Simulation summary

| formula | symmetry | system | method | remark | highest-frequency Γ mode without LO–TO splitting [1/cm] | expt. |
|---|---|---|---|---|---|---|
| SrZn₃Al | I4mm, No. 107 | - | PET-OMat-S (machine-learned potential) | without LO-TO splitting | 246 | - |
| Li7TaO6 | R3 | -1.2% uniaxial strain along [0001] | r²SCAN | without LO-TO splitting | 761 | - |
| Li2SnN2 | P-3m1 | - | GGA-PBEsol | without LO-TO splitting | 572 | - |
| SnCSi | Imm2 | -1.2% biaxial strain in the (001) plane | r²SCAN | without LO-TO splitting | 625 | - |
| barium disilicide | P4₃32, No. 212 | (111) in-plane biaxial strain of +2% | DFT-LDA | without LO-TO splitting | 366 | BaSi2 (orthorhombic, Pnma): highest zone-centre phonon 486 cm⁻¹ (film, Raman microscopy) |
| AlSiTe | R3̄m, No. 166 | - | rVV10 | without LO-TO splitting | 466 | - |
| ordered Hf₀.₂₅Ti₀.₇₅O₂ | Pm, No. 6 | - | GGA-PBEsol | without LO-TO splitting | 991 | - |
| WC-type molybdenum monocarbide | - | (0001) in-plane biaxial strain of +2% | GGA-PBEsol | without LO-TO splitting | 587 | - |
| GaAl₃N₂As₂ | P3m1, No. 156 | - | GGA-PBEsol | without LO-TO splitting | 674 | - |
| zinc indium selenide | P4̄2m, No. 111 | - | vdW-DF3-opt1 | without LO-TO splitting | 210 | - |
| indium(I) selenide | P3̄m1, No. 164 | (112̄0) in-plane biaxial strain of -1.5% | HSEsol | without LO-TO splitting | 136 | - |
| Ba5Ta4O15 | P-3m1 | +3% biaxial strain in the (0001) plane | r²SCAN | without LO-TO splitting | 840 | - |